First-principles data

Task: estimate the LDA result for HfO2 (space group P42/nmc).
Answer: computed minimum vertical band gap 4.526 eV
Measurements on HfO2 (monoclinic, P21/c) find a smallest direct gap of 5.61 eV (powder, 300 K, diffuse reflectance).

Task: estimate the PBE0 result for an isolated sheet of GaS (under an in-plane biaxial strain of +3.6%).
Answer: computed minimum vertical band gap 3.059 eV

Task: estimate the HSE06 result for Zn3SSeTe (space group P3m1).
Answer: computed minimum vertical band gap 1.316 eV

Task: estimate the PBEsol0 result for zinc-blende ZnS (+2.4% biaxial strain in (001), no Poisson relaxation).
Answer: computed minimum vertical band gap 3.476 eV
Measurements on unstrained ZnS (β, F-43m) find a band gap of 3.6 eV (0 K).

Task: estimate the LDA (VWN) result for GaAl2N3 (space group P3m1, No. 156) (constrained to the ScAl2N3 lattice).
Answer: computed minimum vertical band gap 2.400 eV
Measurements on GaAl2N3 (alloy, P63mc) find a band gap of 4.87 eV (film, optical transmittance and reflectance).

Q: What does HSE06@PBE give for LaBi3O8 (space group Cm, No. 8)?
A: The computed minimum vertical band gap is 2.232 eV.

Q: What does HSE06@PBE give for InGa5P6 (space group Cm, No. 8)?
A: The computed minimum vertical band gap is 2.232 eV.

Q: What does r2SCAN give for an isolated sheet of GeSe (under an in-plane biaxial strain of +0.5%)?
A: The computed minimum vertical band gap is 2.793 eV.

Task: estimate the HSEsol result for an isolated sheet of LiBiCl4.
Answer: computed minimum vertical band gap 4.064 eV

Q: What does PBE give for BaSrTi2O6 (space group Imm2, No. 44)?
A: The computed minimum vertical band gap is 2.046 eV.
As measured, BaSrTi2O6 (alloy, Pm-3m) has a smallest direct gap of 3.96 eV (film, optical transmittance).

Q: What does HSE06@PBE give for ordered Ge0.2Si0.8 (space group C2, No. 5)?
A: The computed minimum vertical band gap is 1.813 eV.

Task: estimate the PBE result for KAlHf2O6 (space group Amm2, No. 38).
Answer: computed minimum vertical band gap 3.092 eV

Q: What does MS2 give for TiSiO4 (space group P2)?
A: The computed minimum vertical band gap is 4.415 eV.

Task: estimate the HSE06@PBE result for WO2 (space group P63/mmc).
Answer: computed minimum vertical band gap 2.194 eV

Task: estimate the PBE result for NaLiNb2O6 (space group R3, No. 146) (at 6 gigapascals).
Answer: computed minimum vertical band gap 3.318 eV

Q: What does HSE06@PBE give for PbZrO3 (space group Amm2, No. 38) (-0.75% axial strain in the [010] direction)?
A: The computed minimum vertical band gap is 3.933 eV.